DFT results

monoclinic WCa2O5 (C2); SevenNet-0 (machine-learned potential) (remark: doubtful: it relaxed to a cell whose proportions differ from the given one's by over 8%); atomic volume 15.5 Å³/atom
monoclinic Li3SbNi2O6 (C2/m); DFT-PBEsol; atomic volume 9.3 Å³/atom; vs experiment: volume = 9.40 Å³/atom (298 K, diffraction)
monoclinic Zn2Si2P3Sb (C2); PET-OMat-S (machine-learned potential); atomic volume 21.3 Å³/atom
orthorhombic CoIrNi5Ru5 (Imm2); DFT (r2SCAN); atomic volume 12.3 Å³/atom
monoclinic Pd4Zr3HfGe4 (Pm); r2SCAN+D3(BJ)+SOC; atomic volume 16.8 Å³/atom
monoclinic Zr3S2Se4 (C2/m); rVV10; atomic volume 25.2 Å³/atom
cubic SnRbCsBr6 (F-43m); DFT (LDA); atomic volume 31.8 Å³/atom
monoclinic Sn2Cu2P3Sb (C2); DFT (r2SCAN); atomic volume 22.8 Å³/atom
orthorhombic Ti3B4 (Immm); DFT-PBEsol; atomic volume 9.5 Å³/atom
monoclinic Zn2MgCd3Se5Te (Cm); PET-MAD-S 1.6+D3(BJ) (machine-learned potential); atomic volume 26.8 Å³/atom
hexagonal In2Rh (P-62m); DFT-PBEsol; atomic volume 18.8 Å³/atom
orthorhombic Pt2Ni3Ru (Amm2); DFT (r2SCAN); atomic volume 13.0 Å³/atom
monoclinic Au2La3Si4 (C2/m); DFT-PBEsol; atomic volume 22.1 Å³/atom
tetragonal RuV7 (I4/mmm); DFT-PBEsol; atomic volume 12.9 Å³/atom
WS3 (Pm-3m); SOGGA; atomic volume 24.8 Å³/atom
orthorhombic BiSrLi (Pnma); r2SCAN+D4; atomic volume 28.8 Å³/atom
tetragonal Ga3AlY2La2 (P-4m2); PET-OMAD-S (machine-learned potential); atomic volume 23.9 Å³/atom
tetragonal IrNi5Co2 (I4/mmm); DFT (r2SCAN); atomic volume 11.3 Å³/atom
tetragonal Ba8SbAs3H4 (I4mm); hybrid DFT (HSE06); atomic volume 29.5 Å³/atom
monoclinic VBa2SeS3 (P21); DFT-PBEsol; atomic volume 26.3 Å³/atom
tetragonal In2ZnLa3 (P4/mmm); DFT (r2SCAN); atomic volume 29.5 Å³/atom
hexagonal NiMg (P63/mmc); DFT-PBEsol; atomic volume 14.2 Å³/atom
rhombohedral CoMgLiNaF6 (R3); MACE-MPA-0 (machine-learned potential); atomic volume 11.7 Å³/atom
monoclinic Zn2NiY3 (P2/m); HISS; atomic volume 21.6 Å³/atom
orthorhombic Al10Cu2Pt3Ag (Amm2); DFT-PBEsol; atomic volume 14.8 Å³/atom
tetragonal W2S5O (I4/mmm); vdW-DF-C09; atomic volume 22.9 Å³/atom
rock salt tin telluride (Fm-3m); r2SCAN+rVV10; atomic volume 31.7 Å³/atom; vs experiment: volume = 31.11 Å³/atom (diffraction)
orthorhombic Zn5S3Se2 (Imm2); Stillinger-Weber (force field); atomic volume 21.2 Å³/atom
HfVSnS6 (Cm); r2SCAN+rVV10; atomic volume 21.3 Å³/atom
Rb2InGaAs2O (Cm); DFT-PBEsol; atomic volume 25.6 Å³/atom
tetragonal Tl5Br4I (I4/mmm); DFT-PBEsol; atomic volume 36.3 Å³/atom
cubic Ni2FeO4 (Fd-3m); DFT-PBEsol (remark: doubtful); atomic volume 9.1 Å³/atom